DFT results

## Ba1 Bi3 in Pm3̄m, Sb dopant on a Bi site, 1 out of 24
HSE06 hybrid DFT results
remark: doubtful
density of states within about 0.4 eV of the Fermi energy: 0.488 states/eV per atom

## (010) Fe1 Ni4 Pt3 surface in Immm, 9.4 Å slab
DFT (PBEsol) results
surface energy per unit area: 2.49 J/m2

## Ca1 Cu1 Mg1 in Pbcm, In dopant on a Mg site, 1 out of 8
DFT-LDA results
density of states within about 0.4 eV of the Fermi energy: 0.515 states/eV per atom

## Ca3 Cs3 I8 Se1 in P1, near pair
HSE06 hybrid DFT results
shortest Se···Se pair distance d_min: 2.396 Å

## (110) ordered Ba₀.₇₅Ca₀.₂₅ surface in P4/mmm, 10.1 Å slab
r²SCAN+SOC results
surface energy per unit area: 0.36 J/m2

## Hf2 Si3 Zr4 in Amm2
PET-MAD-S 1.6 (machine-learned potential) results
G_VRH: 65.14 GPa
VRH-averaged elastic modulus E: 165.1 GPa
maximum zone-centre vibrational frequency of the computational cell: 406.9 cm-1
Hf₂Si–Zr₂Si mixing energy (P6̄2m endmembers as reference): -30.83 meV/atom
polycrystalline Poisson's ratio ν (Hill average): 0.267
longitudinal wave velocity of the polycrystalline aggregate: 5.188 km s⁻¹

## FeGaGe in Fddd, Si substituting for Ge, 1 in 12
MACE-MPA-0 (machine-learned potential) results
energy of substitution: -0.26 eV

## (001) O4 Sb1 Sc1 surface in P2₁/c, 7.9 Å slab
r2SCAN meta-GGA results
computed Eg: 2.65 eV

## CaBe2Ge2-type TbIr₂Si₂
MACE-MPA-0 (machine-learned potential) results
cell volume per atom: 16.9 Å3/atom
measured: TbIr2Si2 (I4/mmm): volume 16.22 Å³/atom (diffraction)

## (100) Au2 P1 Sr1 surface in I4̄m2, 4.3 Å slab
DFT (PBEsol) results
mean distance to the closest neighbouring atom: 2.530 Å
film thickness measured between the outermost atomic centers: 2.316 Å
shortest interatomic distance: 2.352 Å

## LaPdGeP in P4/nmm, neutral P vacancy, 32-atom cell, from the pure elements
DFT (PBEsol) results
defect formation energy: 1.40 eV

## Cs2 Pd1 S2 in Cmc2₁
r2SCAN meta-GGA results
ΔEf: -1.05 eV/atom

## Pt1 Si4 Ti3 in Pm, neutral vacant Ti site (site 2 of 3), calculated in a cell of 32 atoms
HSE06 hybrid DFT results
density of states within about 0.4 eV of the Fermi energy: 0.392 states/eV per atom

## ordered Sn₀.₂₅Ge₀.₅Si₀.₂₅C in I4̄
DFT (PBEsol) results
strong-absorption onset (α = 10 μm⁻¹): 3.647 eV
reflectivity R(λ = 589 nm): 26.57 %
index of refraction at 589 nm: 3.128
extinction coefficient k at 589 nm: 0.030
index of refraction at 193 nm: 2.656
extinction coefficient k at 193 nm: 2.920

## Cd2ZnSeTe2 in I-4m2, (100) surface, 4.4 Å film
r2SCAN meta-GGA results
surface energy per unit area: 0.26 J/m2

## Ca2 Zn3 in Immm
DFT (PBEsol) results
bulk modulus: 45 GPa

## V2CdBr6 in C2/m, sheet, 1 layer
HSE06+D3 results
remark: not the ground state
E_vac − E_CBM: 3.01 eV

## ordered HfS₁.₆Se₀.₄ in P3m1, Cl dopant on a Se site (site 1 of 2), 1 out of 6
MS-B86bl results
remark: doubtful: the moment doesn't fit the electron count, so bands are partly filled on this k-mesh
total magnetization of the cell: 0.559 μB
largest on-site spin moment: 0.109 μB

## (110) Fe5 Ni2 Pd1 Pt2 surface in Pmmm, 6.4 Å slab
HSE06 hybrid DFT results
work function Φ: 4.55 eV

## Ta₂AlC MAX phase, Co dopant on a Ta site, 1 out of 16
MS0 results
density of states within about 0.4 eV of the Fermi energy: 0.384 states/eV per atom

## Ba2CaPt7Al2 in C2/m, Cd substituting for Al, 1 in 6
DFT (PBEsol) results
energy of substitution: 2.08 eV

## (110) Ga2 Hf1 Zn2 surface in Cmcm, 7.6 Å slab
DFT (PBEsol) results
remark: doubtful
density of states within about 0.2 eV of the Fermi energy: 0.346 states/eV per atom

## ordered CuGa₀.₅Al₀.₅O₂ in Pmma, neutral vacant Ga site, calculated in a cell of 32 atoms
HSE06 hybrid DFT results
computed maximum gap around the Fermi energy: 1.379 eV
computed energy gap between occupied and unoccupied states: 0.000 eV
total magnetization of the cell: 3 μB
largest on-site spin moment: 0.294 μB
measured: undoped CuGa0.5Al0.5O2 (alloy, R-3m): band gap 2.84 eV (optical absorption)

## Pu in Fddd, (010) surface, 9.7 Å film
v2-sregTM results
work function Φ: 3.34 eV

## ordered Sn₀.₁₂₅Si₀.₈₇₅ in P2₁/m, neutral F at an interstitial site, supercell of 32 atoms, under silicon-rich conditions
r2SCAN meta-GGA results
defect formation energy: -2.28 eV

## (010) Co3 Fe2 Mn1 surface in Cmmm, 4.0 Å slab
SOGGA results
remark: doubtful: it includes the strain energy of another functional's geometry
surface energy per unit area: 2.70 J/m2

## V15Rh in Pm-3m, Ti substituting for V (site 4 of 4), 1 in 30
HSE06 hybrid DFT results
remark: doubtful: the cells may differ in a second way, such as a distortion that only some of them made, so their differences needn't come from the stated change
energy of substitution: 0.18 eV

## (100) Ag1 Mg1 Rb1 Te2 surface in I4̄m2, 11.2 Å slab
HSE06 hybrid DFT results
surface energy per unit area: 0.40 J/m2

## ordered CrTeBr₀.₅I₀.₅, Ti dopant on a Cr site (next to 2 Br and 4 Te) in a sheet, 1 out of 12
DFT (PBEsol) results
length of lattice vector a: 3.770 Å
lattice parameter b: 5.379 Å
thickness d from the bottommost to the topmost atom: 6.078 Å
⟨dNN⟩ (dopant site, 6-fold coordination): 2.692 Å
areal strain based on area per atom: 0.360 %

## Co1 Nb1 Ru3 Ti3 in Amm2, Mn dopant on a Co site, 1 out of 4
DFT (PBEsol) results
energy of substitution: -0.32 eV

## P1 Se3 Sn1 in Pc, Te dopant on a Se site (site 6 of 6), 8.33% Te doping
HSE06 hybrid DFT results
remark: doubtful: the cells may differ in a second way, such as a distortion that only some of them made, so their differences needn't come from the stated change
computed maximum gap around the Fermi energy: 1.650 eV
computed energy gap between occupied and unoccupied states: 1.650 eV
measured: undoped P1 Se3 Sn1 (Pc): band gap 2.0 eV (77 K)

## (110) Ca1 Mg1 Y1 Zn1 surface in P4mm, 7.6 Å slab
HSE06 hybrid DFT results
remark: doubtful: it includes the strain energy of another functional's geometry
surface energy per unit area: 0.82 J/m2